Formula & Space group & Case & Functional & Remark & Result & observed \\
\hline
B2 LaMg & - & - & DFT (LDA) & - & volume per atom 29.8 Å³ per atom & volume 31.17 Å³/atom (diffraction) \\
KNbO2S & P4mm & - & PET-OMat-S (machine-learned potential) & - & volume per atom 19.2 Å³ per atom & - \\
α-quartz silica & P3$_2$21, trigonal & +3% uniaxial strain along [1-100] & DFT (r2SCAN) & - & lowest q = 0 optical phonon frequency ν$_{opt}$ (minus sign if imaginary) 115.1 cm⁻¹ & - \\
CuMnO2 & C2/m & +0.75% uniaxial strain along [010] & DFT (PBEsol) & - & net spin moment 1.00 μB per atom & - \\
monoclinic GeSi$_2$O$_6$ & C2, monoclinic & +1.2% uniaxial strain along [001] & DFT (LDA) & - & theoretical energy band gap 4.56 eV & - \\
hexagonal TaPbSe$_2$ & P$\bar{6}$m2, hexagonal & at 1 GPa & DFT (PBEsol) & - & cell length a 3.406 Å; c-axis length 9.322 Å; ρ 9.685 g cm⁻³; nearest-neighbor distance averaged over all atoms 2.681 Å; shortest Pb nearest-neighbour distance 2.999 Å; largest Pb–ligand distance in the first coordination shell 2.999 Å & TaPbSe2 (P-6m2) at ambient pressure: a = 3.447, c = 9.353 Å (295 K, powder X-ray diffraction) \\
monoclinic Fe$_4$Ni & C2/m, monoclinic & +3% biaxial strain in the (100) plane & DFT (PBE) & - & net spin moment 2.21 μB per atom & unstrained Fe0.8Ni0.2 (alloy): saturation moment per atom 2.22 μB \\
cubic SrRuO3 & Pm-3m & - & DFT (r2SCAN) & - & electronic density of states near the Fermi level (within about 0.2 eV) 0.225 states/eV per atom; spin polarization around the Fermi energy -62.93 %; maximum atom-resolved spin moment 1.489 Bohr magnetons & SrRuO3 (perovskite, Pnma): ordered moment 1.4 μB (for Ru, neutron diffraction) \\
Sc2GeSiO7 & Cm & +0.8% biaxial strain in the (001) plane & DFT (PBEsol) & - & cell length a 6.514 Å; unit cell dimension b 8.673 Å; c-axis length 4.789 Å; ρ 3.809 g cm⁻³; nearest-neighbor distance averaged over all atoms 1.754 Å; shortest Si nearest-neighbour distance 1.612 Å & - \\
orthorhombic Ba$_2$FeVO$_6$ & Pmm2, orthorhombic & - & DFT (LDA) & - & net spin moment 0.38 μB per atom & - \\
monoclinic Ir$_2$Pd$_2$GeSi$_3$ & Pm, monoclinic & - & LAK & - & electronic density of states near the Fermi level (within about 0.2 eV) 0.201 states/eV per atom & - \\
tetragonal ScTiN$_2$ & P4/mmm, tetragonal & - & DFT (LDA) & - & lowest q = 0 optical phonon frequency ν$_{opt}$ (minus sign if imaginary) 291.2 cm⁻¹ & - \\
cubic aluminum phosphide & - & +0.8% biaxial strain in the (001) plane & DFT (PBE) & - & theoretical minimum vertical band gap 2.944 eV & unstrained AlP (F-43m): smallest direct gap 3.6 eV (298 K, at zone centre) \\
monoclinic ScB$_3$O$_6$ & C2, monoclinic & - & MACE-MPA-0 (machine-learned potential) & - & bulk modulus B$_0$ 91 GPa & - \\
cubic vanadium carbide & - & - & DFT (PBEsol) & - & electronic density of states near the Fermi level (within about 0.2 eV) 0.544 states/eV per atom; average Fermi velocity 4.794 10⁵ m/s; Voigt–Reuss–Hill shear modulus 229.9 GPa; Hill-averaged Young's modulus 559.6 GPa; elastic modulus C$_{11}$ 707.0 GPa; elastic modulus C$_{12}$ 140.4 GPa & shear modulus 163 GPa (polycrystal, 298 K), Young's modulus 430 GPa (cubic) \\
HfSiO4 & F-43m & on the lattice of TiSiO4 & B3LYP & - & theoretical energy band gap 6.71 eV & unstrained HfSiO4 (amorphous): band gap 6.0 eV \\
theta-tantalum nitride & - & +2.4% biaxial strain in the (0001) plane & DFT (PBE) & - & lowest q = 0 optical phonon frequency ν$_{opt}$ (minus sign if imaginary) 481.5 cm⁻¹ & - \\
trigonal Hf$_3$NbFe$_8$ & P3m1, trigonal & +1.6% uniaxial strain along [0001], other dimensions held & LAK & - & theoretical energy band gap 0.00 eV & - \\
monoclinic BiSb$_3$S$_2$Te$_4$ & Cm, monoclinic & -0.8% uniaxial strain along [100] & PBE+D3(BJ) & - & volume per atom 29.0 Å³ per atom & - \\
cubic diamond (carbon) & - & -1.5% uniaxial strain along [110] & r2SCAN+D3(BJ) & without LO-TO splitting & top zone-centre optical mode 1370 cm⁻¹ & unstrained C (diamond, Fd-3m): highest zone-centre phonon 1332 cm⁻¹ (single crystal, T2g, Raman) \\
tetragonal KAg$_2$AsO$_4$ & I$\bar{4}$2m, tetragonal & +1.5% uniaxial strain along [110] & SevenNet-0 (machine-learned potential) & - & energy relative to the unstrained structure 0.369 meV atom⁻¹; uniaxial stress (tension positive) 0.481 GPa & - \\
cubic RbTlPtI$_6$ & F$\bar{4}$3m, cubic & - & PET-OMat-S (machine-learned potential) & - & lowest q = 0 optical phonon frequency ν$_{opt}$ (minus sign if imaginary) -25.42 cm⁻¹ & - \\
TiSnSSe$_3$ & - & isolated sheet, +2% uniaxial strain along a shortest lattice vector & PET-OMAD-S (machine-learned potential) & without LO-TO splitting & top zone-centre optical mode 312 cm⁻¹ & - \\
rhombohedral calcium manganite (CaMnO$_3$) & R$\bar{3}$, rhombohedral & - & DFT (r2SCAN) & - & maximum atom-resolved spin moment 2.789 Bohr magnetons & CaMnO3 (orthorhombic perovskite, Pnma): ordered moment 2.75 μB (for Mn) \\
rhombohedral In$_2$GaAs$_2$P$_5$ & R3m, rhombohedral & - & vdW-DF2 & - & electronic density of states near the Fermi level (within about 0.2 eV) 0.093 states/eV per atom & - \\
tetragonal Nb$_6$PtPd & P4/mmm, tetragonal & - & PET-OMat-S (machine-learned potential) & - & volume per atom 17.5 Å³ per atom & - \\
orthorhombic InAuCu & Imma, orthorhombic & - & DFT (LDA) & - & volume per atom 16.5 Å³ per atom & - \\
tetragonal WMoO$_5$ & I4mm, tetragonal & - & DFT (LDA) & - & electronic density of states near the Fermi level (within about 0.2 eV) 0.410 states/eV per atom & - \\
cubic W$_6$Cr$_6$B & Fd$\bar{3}$m, cubic & - & DFT (PBE) & - & maximum atom-resolved spin moment 0.000 Bohr magnetons & - \\
hexagonal WSSe & P$\bar{6}$m2, hexagonal & P-6m2 order with 5% unlike pairs & PBE+D3(BJ) & - & ρ 8.771 g cm⁻³; nearest-neighbor distance averaged over all atoms 2.462 Å; cell length a 3.215 Å; c-axis length 24.94 Å & - \\
orthorhombic Mn$_2$Ni$_2$N & Cmmm, orthorhombic & at 3 GPa & MACE-MPA-0 (machine-learned potential) & - & volume per atom 10.8 Å³ per atom & - \\
delta-zirconium dihydride & Fm$\bar{3}$m, cubic & - & WC & - & average Fermi velocity 2.611 10⁵ m/s & - \\